{"formula": "AsP", "sg": "P21/m, monoclinic", "case": "2D form, 3 layers", "xc": "HSE06+D3(BJ)", "calculated minimum direct band gap [eV]": 1.276, "measured": "bulk AsP (alloy, Cmce): band gap = 0.23 eV (FTIR absorption)"}
{"formula": "SrHOI (11-20) surface", "sg": "P63mc, hexagonal", "case": "6.3 Å film", "xc": "HSE06", "calculated minimum direct band gap [eV]": 4.770}
{"formula": "YLaS3", "sg": "P21/m, monoclinic", "xc": "HISS", "calculated minimum direct band gap [eV]": 2.100}
{"formula": "TlAsTe2", "sg": "R3m, rhombohedral", "xc": "HSE03", "calculated minimum direct band gap [eV]": 0.888}
{"formula": "HgZnSeTe", "sg": "P3m1", "case": "(11-20) surface, 4.3 Å film", "xc": "HSE06", "calculated minimum direct band gap [eV]": 2.692}
{"formula": "AcCsSSe (11-20) surface", "sg": "R3m, rhombohedral", "case": "8.9 Å film", "xc": "LAK", "calculated minimum direct band gap [eV]": 2.704}
{"formula": "Ta3O7F", "sg": "Cmmm", "case": "(010) surface, 16.0 Å film", "xc": "HSE06", "calculated minimum direct band gap [eV]": 4.125}
{"formula": "MoWS3Se", "sg": "P2/m, monoclinic", "case": "2D form, 1 layer", "xc": "HSE12s", "calculated minimum direct band gap [eV]": 2.077}
{"formula": "Be3N2", "sg": "P63/mmc", "case": "(10-10) surface, 4.9 Å film", "xc": "HSE06", "calculated minimum direct band gap [eV]": 4.040, "measured": "Be3N2 (Ia-3): band gap = 3.8 eV (film, ellipsometry)"}
{"formula": "lisiguangite (BiPtCuS3)", "xc": "HISS", "calculated minimum direct band gap [eV]": 1.837}
{"formula": "Pb2SeTe (110) surface", "sg": "P4/nmm, tetragonal", "case": "9.4 Å film", "xc": "PBEsol", "calculated minimum direct band gap [eV]": 0.609, "measured": "bulk PbSe0.5Te0.5 (alloy, Fm-3m): band gap = 0.3 eV (300 K, optical gap)"}
{"formula": "Fr2HgF2Cl2", "sg": "I4/mmm", "case": "(100) surface, 7.4 Å film", "xc": "HISS", "calculated minimum direct band gap [eV]": 4.692}
{"formula": "Fr3As (0001) surface", "sg": "P63/mmc, hexagonal", "case": "5.7 Å film", "xc": "HSE06", "calculated minimum direct band gap [eV]": 0.558}
{"formula": "Be2SrP2 (100) surface", "sg": "I4/mmm, tetragonal", "case": "9.1 Å film", "xc": "mTASK", "calculated minimum direct band gap [eV]": 1.500}
{"formula": "HfMgAs2 (11-20) surface", "sg": "R-3m, rhombohedral", "case": "7.6 Å film", "xc": "HISS+SOC", "calculated minimum direct band gap [eV]": 1.012}
{"formula": "SrSn2Se3", "case": "(010) film, about 11 Å thick (on the ordered crystal's own axes), with Te for the outermost Se", "xc": "HSE06", "calculated minimum direct band gap [eV]": 1.272}
{"formula": "GaInAsSb (010) surface", "sg": "Cm, monoclinic", "case": "8.6 Å film", "xc": "HSE06", "calculated minimum direct band gap [eV]": 1.547}
{"formula": "GeSi5", "sg": "P2/c, monoclinic", "xc": "HSE06", "calculated minimum direct band gap [eV]": 1.076}
{"formula": "AgCsS3 (010) surface", "sg": "C2/c, monoclinic", "case": "12.9 Å film", "xc": "r2SCAN", "calculated minimum direct band gap [eV]": 1.941}
{"formula": "Ge2SeTe", "sg": "Pmc21, orthorhombic", "xc": "HSE06", "calculated minimum direct band gap [eV]": 1.205}
{"formula": "Ba2SnBi2", "sg": "Cmc21", "case": "(100) surface, 4.7 Å film", "xc": "HISS", "calculated minimum direct band gap [eV]": 1.504}
{"formula": "InGa2P3", "sg": "C2/m", "case": "(100) surface, 6.0 Å film", "xc": "r2SCAN", "calculated minimum direct band gap [eV]": 0.869}
{"formula": "Ga5P4As", "sg": "I-4m2", "case": "(100) surface, 7.8 Å film", "xc": "HSE06", "calculated minimum direct band gap [eV]": 2.390, "measured": "GaP0.8As0.2 (alloy, F-43m): smallest direct gap = 2.44 eV (polycrystal, 1e+17 carriers per cm³, 300 K, electroreflectance)"}
{"formula": "ZrNbO4", "sg": "C2/m", "xc": "HISS", "calculated minimum direct band gap [eV]": 1.876}